Task: estimate the r2SCAN result for spinel CuRh₂S₄ [Fd3̄m].
Answer: density 5.604 g/cm³, mean distance to the nearest neighbour 2.300 Å, lattice constant a 9.805 Å and mean distance from the S site to its 4 nearest neighbours 2.344 Å
Experiment gives CuRh2S4 (Fd-3m) a density of 5.48 g/cm³ (cuprorhodisite) and a = 9.79 Å (cubic spinel, ceramic, X-ray diffraction).

Task: estimate the HSE06 result for Ni₂FeCo [I4̄m2] (remark: doubtful: it includes the strain energy of another functional's geometry).
Answer: formation energy -0.10 eV per atom

Q: What does MACE-MPA-0 (machine-learned potential) give for NbWRuCu₅ [Pmm2] (remark: without LO-TO splitting)?
A: The highest zone-center phonon is 223 cm⁻¹.

Task: estimate the r2SCAN result for Ir2PdSi2 [P4/mbm].
Answer: formation energy -0.57 eV per atom

Q: What does LDA give for C₁₂H₁₆Cl₄N₂O₆Pt [P1̄] (pressure: 4 GPa)?
A: The volume is 8.6 Å³ per atom.
Measurements on C12H16Cl4N2O6Pt (P-1) at ambient pressure find a volume of 11.36 Å³/atom (173 K, diffraction).

Task: estimate the PBEsol result for V₂Cr₂C₃ [C2/m].
Answer: formation energy -0.37 eV per atom

Task: estimate the PBEsol result for Pt2NiGa [P4/mmm].
Answer: bulk modulus 232 GPa

Task: estimate the optB88-vdW result for Zr₆CrAs₂ [P6̄2m] (pressure: 20 GPa).
Answer: density of states within about 0.2 eV of the Fermi level 0.685 states/eV per atom

Q: What does HSE06 give for LiAcFeH₆ [P3m1] (uniaxial strain ε = -0.5% along [0001])?
A: The computed smallest direct gap is 2.820 eV, the energy relative to the unstrained cell is 0.105 meV/atom and the uniaxial stress, positive in tension is -0.505 GPa.

Q: What does HSE06 give for ZnCdGe₂P₃As [P1]?
A: The computed band gap is 1.64 eV.

Task: estimate the r²SCAN+D3(BJ) result for C₈H₇IO₂Ru [P1̄].
Answer: formation energy -0.29 eV per atom

Q: What does MS-B86bl give for Au₂AsSe [R3̄m] (cell parameters taken from Au₂SbSe)?
A: The computed band gap is 0.00 eV.

Task: estimate the HSE06 result for gallium niobate (GaNbO₄) [P1] (P1 atomic arrangement with 59% mixed pairs) (remark: doubtful: it includes the strain energy of another functional's geometry).
Answer: energy relative to the C2/m order 86.10 meV/atom

Q: What does HSE06 give for Cu₂NiSn [P4/mmm]?
A: The computed band gap is 0.00 eV.

Q: What does PBEsol give for LaCdPSe [R3̄m]?
A: The elastic constant C33 is 15.51 GPa, the elastic constant C44 is 18.71 GPa, the Poisson's ratio (Hill average) is 0.284, the longitudinal speed of sound in a polycrystal is 2.764 km/s, the transverse speed of sound in a polycrystal is 1.518 km/s and the elastic Debye temperature is 169.6 K.

Task: estimate the r²SCAN+SOC result for MoMnAs [P4̄3m].
Answer: density of states within about 0.4 eV of the Fermi level 0.398 states/eV per atom